DFT results

| formula | symmetry | case | expt. | theory | remark | static relative permittivity |
|---|---|---|---|---|---|---|
| HfZrO4 | P-4m2 | -3% biaxial strain in the (001) plane, other dimensions held | Hf0.5Zr0.5O2 (orthorhombic Pca2_1 (ferroelectric), Pca21): static permittivity 32 (film, 10 nm, 300 K, capacitance-electric field measurement) | DFT-PBEsol | - | 29.2 |
| CaF2 | Pnnm | - | CaF2 (phase not stated): static permittivity 6.8 (single crystal, 303 K, as-cleaved, frequency independent 10^2 to 10^7 Hz, capacitance bridge) | DFT-PBEsol | - | 6.7 |
| W2S3Se | P3m1 | +0.5% biaxial strain in the (0001) plane | - | PBE+D3(BJ) | - | 12.2 |
| ScAlN$_2$ | R$\bar{3}$m | - | - | DFT-PBEsol | - | 31.4 |
| Na$_6$S$_5$O | P31m | (0001) biaxial strain, ε = -1.5% | - | DFT-r2SCAN | - | 7.5 |
| Al2GaInN4 | P3m1 | +3% uniaxial strain along [0001] | - | DFT-PBE | doubtful | 11.1 |
| SiGe | P$\bar{6}$m2 | - | - | DFT-r2SCAN | doubtful | 12.8 |
| Al4SeS3 | P3m1 | - | - | PBE+D3(BJ) | - | 8.1 |
| layered LiCoO2 | R-3m | +4.5% uniaxial strain along [0001] | - | DFT-PBEsol | doubtful | 18.3 |
| Sc2Ti2O7 | C2/m | +0.75% uniaxial strain along [100] | - | DFT-PBEsol | - | 15.9 |
| KYS2 | R-3m | +3% uniaxial strain along [1-100] | - | DFT-PBE | - | 13.0 |
| ScInN$_2$ | P4/mmm | - | - | DFT-PBEsol | doubtful | 64.2 |
| CaSnO$_3$ | R$\bar{3}$ | uniaxially strained by +1% along [0001], zero transverse strain | unstrained CaSnO3 (Pnma): static permittivity 14 (ceramic) | DFT-PBEsol | - | 11.0 |
| 15R-ZnS | - | at 6 gigapascals | ZnS (sphalerite, F-43m) at ambient pressure: static permittivity 8.3 (mineral) | DFT-PBEsol | - | 8.3 |
| GaAl$_2$P$_3$ | P3m1 | cell parameters taken from InAl$_2$P$_3$ | - | DFT (LDA) | - | 11.9 |
| SiO2 | P3121 | +2.4% biaxial strain in the (0001) plane | unstrained SiO2 (quartz, P3121): static permittivity 4.5 (at 1.8 GHz) | DFT (LDA) | - | 4.6 |
| MgCl$_2$ | P4$_2$/mnm | (001) biaxial strain, ε = +1% | - | DFT-PBE | - | 9.8 |
| rock-salt SrTe | Fm-3m | -1.2% uniaxial strain along [001] | - | DFT-PBE | - | 11.8 |
| MgTiO3 | P4mm | - | MgTiO3 (R-3): static permittivity 16.5 (ceramic, at microwave frequency, sintered at 1350 C, slow cooled) | DFT-PBEsol | - | 14.5 |
| RbAuSe | Cmcm | +4.5% (001) biaxial strain, out-of-plane dimension fixed | - | DFT-PBEsol | - | 9.2 |
| CdZn$_2$Te$_3$ | P3m1 | ε_[1$\bar{1}$00] = +2%, uniaxial | - | DFT-r2SCAN | doubtful | 10.9 |
| cubic SrF$_2$ | Fm$\bar{3}$m | - | static permittivity 6.5 (300 K, 500 Hz to 100 GHz) | DFT-PBE | - | 7.6 |
| CsKBr2 | P-3m1 | +1.5% biaxial strain in the (0001) plane | - | DFT-PBEsol | - | 6.0 |
| NaAsF6 | R-3 | - | - | DFT-PBE | - | 3.7 |
| SrHgPBr | Pmm2 | +1% uniaxial strain along [010] | - | PBE+D3(BJ) | doubtful | 13.0 |
| Al2PAs | R3m | +2.4% biaxial strain in the (0001) plane | - | DFT-PBEsol | - | 11.4 |
| CdZnS$_2$ | P$\bar{4}$m2 | - | - | DFT-PBE | - | 10.0 |
| 2H-WSe2 | P63/mmc | at 1 GPa | WSe2 (P63/mmc) at ambient pressure: static permittivity 16 (in the basal plane) | PBE+D3(BJ) | - | 13.6 |
| Ba2H3NO6 | P-62m | +3.6% biaxial strain in the (0001) plane | - | DFT-PBEsol | - | 12.6 |
| cubic BaZrO3 | Pm-3m | started as R3m | static permittivity 43 (cubic perovskite) | DFT-PBEsol | - | 74.6 |
| ZrGeO4 | Cmmm | - | - | DFT-PBEsol | - | 24.4 |
| Ca$_3$P$_2$ | P$\bar{3}$m1 | ε_[11$\bar{2}$0] = +2%, uniaxial | - | DFT-PBEsol | - | 17.3 |